Compound	Symmetry	System	Method	Remark	Result	observed
Mo1 Re1 S4	#6	two-dimensional (2D) nanosheet, 2 layers	LDA+SOC	-	density of states within about 0.2 eV of the Fermi energy 0.482 states/eV per atom	-
hexagonal VSi₂	-	(0001) surface, 4.2 Å film	DFT-r2SCAN	-	density of states within about 0.2 eV of the Fermi energy 0.728 states/eV per atom	-
Se2 Ta1	#194	two-dimensional (2D) nanosheet, 2 layers	optB88-vdW	-	cleavage energy Ecl 0.43 J/m^2	-
B20 OsSi	-	neutral point defect Si(Os), 32-atom cell, Os-rich	DFT-PBEsol	doubtful: it includes the strain energy of another functional's geometry	formation energy E_f 2.89 eV	-
Mg1 O4 Si1 Zn1	#24	-	DFT (LDA)	-	CBM effective mass 0.37 m_0	-
Ge1 Si2 Sn1	#156	point defect Bi(Sn), 11.1% Bi	DFT-PBEsol	-	density of states within about 0.4 eV of the Fermi energy 0.153 states/eV per atom	-
Ag2 Al3 Co1	#156	point defect Ge(Al) (site 3 of 3), 1 in 12	DFT-PBE	-	a-axis length 2.893 Å; c-axis lattice parameter 12.83 Å; avg. dopant–NN distance (3 neighbors) 2.408 Å; change in average atomic volume 0.397 %	-
RhGe	Pnma	(001) surface, 6.5 Å film	vdW-DF-cx	-	calculated bandgap 0.00 eV	bulk RhGe (Pnma): band gap = 0 eV (a metal, no gap)
FePd	P63/mmc	-	MEAM (force field)	-	C44 34.01 GPa; Poisson's ratio (Hill) 0.372; polycrystalline P-wave velocity 4.913 km/s; vt (polycrystal) 2.216 km/s; θD^el 311.2 K	-
SnSi3O8	Immm	-	HSE06@PBE	-	calculated bandgap 5.70 eV	-
Pd1 Te2	#205	neutral point defect V(Pd), 24-atom cell, Te-rich	DFT-PBEsol	doubtful	formation energy E_f 0.20 eV	-
PbSi9	R3m	(11-20) surface, 7.9 Å film	DFT-PBE	-	mean distance to the closest neighbouring atom 2.378 Å; extent of the slab's atomic coordinates along the surface normal 7.581 Å; minimum interatomic distance 2.303 Å	-
Al2 As4 In4 P1 Sb1	#1	-	DFT-PBEsol	-	polycrystalline P-wave velocity 4.445 km/s; vt (polycrystal) 2.423 km/s; θD^el 269.1 K	-
C1 Hf1 N2 Nb2	#164	point defect Zr(Nb), 25% Zr	WC	-	density of states within about 0.4 eV of the Fermi energy 0.328 states/eV per atom	-
Sc2Se2Te	-	neutral Se vacancy (6-fold site) in a sheet, 35-atom cell	DFT-PBE	-	out-of-plane distance between the outermost atoms 6.479 Å; average displacement of first-nearest-neighbor atoms away from the defect site 0.047 Å; maximum displacement of a host atom from its unrelaxed position 0.079 Å	-
Ni4AuCuSn2	R-3m	-	DFT-r2SCAN	-	a-axis length 4.249 Å; c-axis lattice parameter 21.04 Å	-